DFT results

Compound, Symmetry, System, Theory, Remark, "Theoretical direct gap Eg,dir [eV]", experiment
Ga3As2Sb(10-10), P31m, 6.2 Å thick film, GGA-PBEsol, -, 1.060, -
PbO, P212121, -, HSE, -, 3.185, "PbO (P4/nmm): smallest direct gap = 2.84 eV (300 K, optical absorption)"
GaAl4Sb5(1 0 0), I-4m2, 8.7 Å thick film, HSE03, -, 1.389, "Al0.8Ga0.2Sb (alloy, F-43m): band gap = 1.49 eV (300 K, cast ingot, p-type 8.6e17 to 2.8e18 cm-3, optical)"
Pb5S3Se2(1 1 0), C2/m, 8.0 Å thick film, DFT-LDA, -, 0.918, -
SrRhBi, P21/m, -, HSEsol, doubtful, 0.752, -
RbHgBr3(0 0 1), C2/m, 20.4 Å thick film, HSE, -, 3.530, -
LiLuSTe, P3m1, "(11-20) surface, 6.1 Å film", HSE, -, 2.671, -
TlInF3(0 1 0), C2/m, 8.7 Å thick film, HISS, -, 3.612, -
Pb2Cd2SnSe5(11-20), R-3m, 6.3 Å thick film, HSE, -, 0.250, -
CdHg4ZnS6(0 1 0), Cm, 12.2 Å thick film, HISS, -, 2.038, -
MgTiO3(1 0 0), P-1, 20.1 Å thick film, HISS, -, 6.054, "bulk MgTiO3 (geikielite, R-3): band gap = 3.7 eV"
CdHg2Se2Te(1 0 0), Cmc21, 19.8 Å thick film, HISS, -, 1.326, -
Pb3Sn2SeTe4(1 0 0), I4/mmm, 4.5 Å thick film, HISS, -, 1.695, -
HBiSe2O6, Cc, "freestanding sheet, thickness of 3 layers", HSE06+D3, -, 4.641, -
CdHg2SeTe2(1 0 0), Imm2, 6.8 Å thick film, HSE, -, 1.389, -
KNa2VO4, -, "(100) slab, film thickness ~14 Å, plane indexed on the ordered lattice, Se replacing the outermost O atoms", HSE12, -, 2.981, -
Li3As(0001), P63/mmc, 3.9 Å thick film, rev-vdW-DF2, -, 0.805, -
Tl2HgGeTe4, I-42m, -, HISS, -, 1.083, -
CuP2, P21/c, -, r²SCAN, -, 1.039, -
Ga2SiSe(1 1 0), I-42d, 8.0 Å thick film, HISS, -, 1.946, -
Cu2HfSe2Te(1 1 0), C2/m, 3.8 Å thick film, HSE, -, 1.978, -
BiBO3, P21/c, -, r²SCAN, -, 3.694, -
NaAlSe2, I4/mcm, "(100) surface, 7.5 Å film", HISS, -, 3.963, -
Mg2SeTe(1 1 0), I-42d, 8.8 Å thick film, HISS, -, 3.839, -